Computed values

We ran r2SCAN+rVV10 on VMnTe4 in No. 10 and found that its Mn magnetic moment is 3.56 Bohr magnetons and its V magnetic moment is 1.74 Bohr magnetons. When RuMgRbBr6 in No. 149 is calculated with r2SCAN+rVV10, the Ru magnetic moment is 0.77 Bohr magnetons. When FeNi4S4 in No. 121 is calculated with r2SCAN, the Fe magnetic moment is 2.54 Bohr magnetons and the S magnetic moment is -0.06 Bohr magnetons. We ran r2SCAN+rVV10 on SrInPuBr6 in P-31c and found that its Pu magnetic moment is 4.81 Bohr magnetons. When GaBa4O in No. 31 is calculated with r2SCAN, the Ga magnetic moment is -0.03 Bohr magnetons. We ran r2SCAN on In3CeS6 in No. 11 and found that its Ce magnetic moment is 0.98 Bohr magnetons. When Co2Fe3 in No. 139 is calculated with r2SCAN, the Co magnetic moment is 1.97 Bohr magnetons. We ran r2SCAN on RuNiLaP2 in No. 119 and found that its La magnetic moment is 0.03 Bohr magnetons, its Ni magnetic moment is 0.27 Bohr magnetons and its Ru magnetic moment is 0.17 Bohr magnetons. When CoMg14Ca in No. 6 is calculated with r2SCAN, the Ca magnetic moment is -0.04 Bohr magnetons and the Co magnetic moment is 1.89 Bohr magnetons. We ran r2SCAN on V4CrSe8 in No. 216 and found that its Cr magnetic moment is 3.20 Bohr magnetons and its V magnetic moment is 1.67 Bohr magnetons. We ran r2SCAN on ZnIrRhCa2 in No. 44 and found that its Rh magnetic moment is 0.34 Bohr magnetons and its Ir magnetic moment is 0.28 Bohr magnetons. We ran r2SCAN+U on CaCrSiO5 in C2/c and found that its Cr magnetic moment is 1.74 Bohr magnetons. When CrK2RbCl6 in No. 14 is calculated with r2SCAN+U+rVV10, the Cr magnetic moment is 2.75 Bohr magnetons. We ran r2SCAN+U on Fe3ZnSr4O12 in No. 229 and found that its Zn magnetic moment is -0.06 Bohr magnetons and its Fe magnetic moment is 3.13 Bohr magnetons. We ran r2SCAN on ZnRu2La8 in No. 12 and found that its Ru magnetic moment is 0.03 Bohr magnetons. When Os2CoBa4O12 in No. 166 is calculated with r2SCAN+U, the Co magnetic moment is 2.64 Bohr magnetons and the Os magnetic moment is -0.42 Bohr magnetons. When Co9HfLa2 in No. 166 is calculated with r2SCAN, the La magnetic moment is -0.27 Bohr magnetons and the Hf magnetic moment is -0.40 Bohr magnetons. We ran r2SCAN+U on PuLaRbCl6 in No. 163 and found that its La magnetic moment is 0.06 Bohr magnetons and its Pu magnetic moment is 5.43 Bohr magnetons. We ran r2SCAN+rVV10 on Sn2PuCsBr8 in No. 2 and found that its Pu magnetic moment is 4.80 Bohr magnetons. When Pt5MnP in No. 123 is calculated with r2SCAN, the Mn magnetic moment is 4.20 Bohr magnetons. Experiment gives it an ordered moment of 3.051 μB (for Mn, 9 K, powder neutron diffraction). We ran r2SCAN on Ni2Fe in No. 71 and found that its Fe magnetic moment is 3.03 Bohr magnetons and its Ni magnetic moment is 0.71 Bohr magnetons. When Ba2AmS6 in P42/nmc is calculated with r2SCAN+rVV10, the Am magnetic moment is 5.51 Bohr magnetons. We ran r2SCAN+rVV10 on CrNi2Se6 in No. 12 and found that its Ni magnetic moment is 0.08 Bohr magnetons and its Cr magnetic moment is 2.73 Bohr magnetons. When BeCe2SiC in No. 11 is calculated with r2SCAN, the C magnetic moment is -0.04 Bohr magnetons. We ran r2SCAN on ZnPt3Ni2 in No. 123 and found that its Ni magnetic moment is 0.98 Bohr magnetons. We ran r2SCAN+rVV10 on NpGe2F8 in No. 12 and found that its Np magnetic moment is 2.53 Bohr magnetons. When SnCo2FeN in No. 123 is calculated with r2SCAN, the Fe magnetic moment is 2.34 Bohr magnetons and the Co magnetic moment is -0.68 Bohr magnetons. When Fe16SiC4 in No. 12 is calculated with r2SCAN, the Si magnetic moment is -0.12 Bohr magnetons and the C magnetic moment is -0.16 Bohr magnetons. When CoPuO6H2 in No. 2 is calculated with r2SCAN+U, the Co magnetic moment is 2.95 Bohr magnetons and the Pu magnetic moment is 1.16 Bohr magnetons. When Cr4InS8 in No. 216 is calculated with r2SCAN, the Cr magnetic moment is 2.68 Bohr magnetons. When CeCu2NpO2Se2 in P4mm is calculated with r2SCAN, the Ce magnetic moment is -0.91 Bohr magnetons. We ran r2SCAN on Co4ZrSc3 in No. 123 and found that its Zr magnetic moment is -0.37 Bohr magnetons and its Co magnetic moment is 1.20 Bohr magnetons.